Relaxed structures from a DFT study of Si on O's site in HfO2 (P21/c)

They can include metastable forms and reference structures, such as a clean host or a free molecule. Learned potentials proposed many of the starting structures, and made any amorphous part.

A periodic cell (Hf24O47Si, charge +6), relaxed in r2SCAN with forces of up to 0.39 eV/Å left:
72
Lattice="5.9776 -5.1817 -5.2301 5.9776 5.1817 -5.2301 3.3847 0 10.4407" pbc="T T T"
O 8.521 0.891 -7.097
Hf 10.094 -0.33 -6.718
Hf 7.277 -2.851 -6.301
Hf 7.318 2.338 -6.349
O 8.995 -1.754 -5.914
O 10.737 1.153 -5.301
O 11.384 -1.291 -5.129
O 6.156 3.785 -5.146
O 6.441 -1.568 -4.652
O 8.023 1.746 -4.4
O 8.006 -3.427 -4.219
Hf 9.969 -2.424 -4.15
Hf 9.652 2.873 -4.053
Hf 12.021 0.162 -3.685
Hf 6.806 0.373 -3.68
O 8.467 -1.035 -3.301
Si 7.291 -2.276 -3.177
O 5.661 -3.703 -2.767
O 10.414 1.338 -2.728
O 5.306 1.371 -2.698
O 10.891 -1.306 -2.542
O 5.772 3.926 -2.507
O 6.04 -1.292 -2.317
O 12.757 0.885 -1.861
O 7.684 0.904 -1.815
O 7.919 -2.954 -1.747
O 2.517 0.862 -1.72
Hf 9.447 -0.034 -1.578
Hf 14.418 -0.283 -1.548
Hf 4.194 -0.18 -1.476
Hf 6.505 2.427 -1.076
Hf 6.145 -2.805 -0.798
O 8.159 3.606 -0.795
O 3.036 -1.708 -0.737
O 4.901 1.266 -0.093
O 10.037 1.297 -0.142
O 10.185 -1.291 0.039
O 5.289 -1.255 0.194
O 12.313 1.614 0.749
O 7.198 -3.472 0.767
O 7.226 1.732 0.761
Hf 8.936 2.819 1.071
Hf 8.951 -2.508 1.216
Hf 0.782 -0.004 1.4
Hf 6.051 0.244 1.501
Hf 11.076 0.179 1.511
O 7.729 -0.913 1.682
O 7.736 4.285 1.811
O 12.753 -0.965 1.852
O 2.557 -0.761 1.928
O 9.595 -3.9 2.531
O 4.47 1.323 2.514
O 9.556 1.302 2.456
O 10.057 3.812 2.718
O 10.012 -1.372 2.808
O 4.927 -1.327 2.756
O 6.739 0.893 3.368
Hf 8.4 -0.149 3.576
Hf 3.517 -0.218 3.759
Hf 5.639 -2.801 4.111
Hf 5.525 2.373 4.145
O 7.431 -1.736 4.439
O 7.189 3.479 4.456
O 9.155 -4.033 5.083
O 9.139 1.1 5.083
O 3.974 1.234 5.165
O 4.578 -1.261 5.335
O 6.283 1.657 6.004
Hf 7.913 -2.453 6.287
Hf 7.926 2.764 6.296
Hf 5.172 0.15 6.789
O 6.949 -0.901 7.107

A periodic cell (Hf24O47Si, charge +5, atomic moments summing to 0.6 μB), relaxed in r2SCAN with forces of up to 0.22 eV/Å left:
72
Lattice="5.9776 -5.1817 -5.2301 5.9776 5.1817 -5.2301 3.3847 0 10.4407" pbc="T T T"
O 8.487 0.892 -7.053
Hf 10.143 -0.241 -6.747
Hf 7.307 -2.823 -6.341
Hf 7.303 2.357 -6.325
O 9.027 -1.713 -5.94
O 10.753 1.207 -5.232
O 11.418 -1.242 -5.134
O 6.175 3.83 -5.112
O 6.477 -1.563 -4.678
O 8.042 -3.424 -4.369
O 8.039 1.727 -4.392
Hf 10.022 -2.395 -4.21
Hf 9.677 2.863 -4.055
Hf 6.83 0.358 -3.674
Hf 12.009 0.196 -3.638
Si 7.369 -2.322 -3.26
O 8.518 -1.122 -3.232
O 5.3 -3.887 -2.703
O 5.317 1.315 -2.706
O 10.402 1.351 -2.678
O 10.907 -1.288 -2.514
O 5.779 3.861 -2.505
O 6.107 -1.449 -2.38
O 7.705 -3.509 -2.049
O 7.683 0.894 -1.828
O 12.766 0.923 -1.829
O 2.535 0.875 -1.748
Hf 4.174 -0.192 -1.475
Hf 14.436 -0.248 -1.535
Hf 9.427 -0.096 -1.472
Hf 6.526 2.415 -1.092
Hf 6.225 -2.834 -0.794
O 8.156 3.612 -0.797
O 3.024 -1.705 -0.735
O 4.917 1.276 -0.121
O 10.005 1.311 -0.106
O 10.325 -1.25 0.1
O 5.298 -1.253 0.166
O 7.246 -3.529 0.765
O 7.219 1.743 0.769
O 12.27 1.661 0.768
Hf 8.923 2.845 1.088
Hf 8.934 -2.424 1.161
Hf 0.76 0.049 1.474
Hf 6.046 0.24 1.495
Hf 11.077 0.205 1.551
O 7.705 -0.905 1.761
O 7.723 4.292 1.847
O 12.765 -0.942 1.851
O 2.539 -0.778 1.897
O 9.605 -3.871 2.498
O 9.533 1.337 2.487
O 4.476 1.357 2.479
O 10.066 3.839 2.728
O 4.902 -1.291 2.754
O 10.007 -1.327 2.817
O 6.736 0.906 3.37
Hf 8.39 -0.146 3.613
Hf 3.446 -0.16 3.712
Hf 5.6 -2.773 4.129
Hf 5.555 2.389 4.137
O 7.404 -1.714 4.468
O 7.24 3.479 4.46
O 9.161 -3.991 5.107
O 9.142 1.118 5.11
O 3.973 1.29 5.108
O 4.545 -1.223 5.333
O 6.299 1.665 6.003
Hf 7.914 -2.478 6.31
Hf 7.947 2.778 6.314
Hf 5.167 0.175 6.77
O 6.964 -0.9 7.114

A periodic cell (Hf24O47Si, charge +1, atomic moments summing to 0.7 μB), relaxed in r2SCAN with forces of up to 0.51 eV/Å left:
72
Lattice="5.9776 -5.1817 -5.2301 5.9776 5.1817 -5.2301 3.3847 0 10.4407" pbc="T T T"
O 8.479 0.879 -7.033
Hf 10.199 -0.17 -6.703
Hf 7.3 -2.773 -6.339
Hf 7.293 2.372 -6.309
O 9.013 -1.711 -6.041
O 10.658 1.323 -5.302
O 11.254 -1.349 -5.078
O 6.222 -1.249 -5.12
O 6.199 3.919 -5.091
O 8.016 -3.418 -4.4
O 7.97 1.78 -4.372
Hf 9.726 -2.35 -4.123
Hf 9.736 2.792 -4.116
Hf 12.007 0.224 -3.796
Hf 6.853 0.214 -3.703
O 8.581 -0.824 -3.447
O 5.36 -3.811 -2.755
O 10.377 1.315 -2.709
O 5.285 1.42 -2.729
O 5.748 -1.299 -2.505
O 10.886 -1.332 -2.514
O 6.052 4.011 -2.273
O 7.568 0.795 -1.766
O 12.723 0.823 -1.847
O 2.474 0.882 -1.823
Hf 14.446 -0.201 -1.58
Hf 4.161 -0.234 -1.535
Hf 9.34 -0.222 -1.541
Hf 6.373 2.241 -1.061
Si 7.168 5.045 -1.102
Hf 6.348 -2.763 -1.038
O 8.19 -1.857 -0.912
O 8.083 3.48 -0.868
O 3.002 -1.703 -0.796
O 4.84 1.201 -0.109
O 9.975 1.262 -0.121
O 5.339 -1.266 0.074
O 10.484 -1.242 0.092
O 7.187 1.726 0.792
O 12.317 1.696 0.773
O 7.065 -3.25 0.924
Hf 8.886 -2.381 1.052
Hf 8.927 2.791 1.082
Hf 0.929 0.226 1.423
Hf 6.048 0.194 1.487
Hf 11.147 0.209 1.519
O 7.8 -0.786 1.727
O 12.95 -0.86 1.825
O 2.695 -0.764 1.782
O 7.743 4.306 1.757
O 9.533 -3.846 2.444
O 4.465 1.341 2.48
O 9.57 1.342 2.48
O 5.021 -1.397 2.665
O 10.054 -1.334 2.701
O 10.042 3.847 2.705
O 6.723 0.841 3.404
Hf 3.63 -0.169 3.646
Hf 8.464 -0.217 3.669
Hf 5.605 -2.868 4.105
Hf 5.586 2.416 4.099
O 7.312 -1.744 4.369
O 7.309 3.446 4.371
O 9.122 -3.919 5.051
O 9.094 1.244 5.082
O 4.045 1.276 5.085
O 4.494 -1.268 5.296
O 6.31 1.733 6.002
Hf 7.992 2.776 6.238
Hf 8.043 -2.365 6.279
Hf 5.131 0.217 6.73
O 6.841 -0.868 6.999
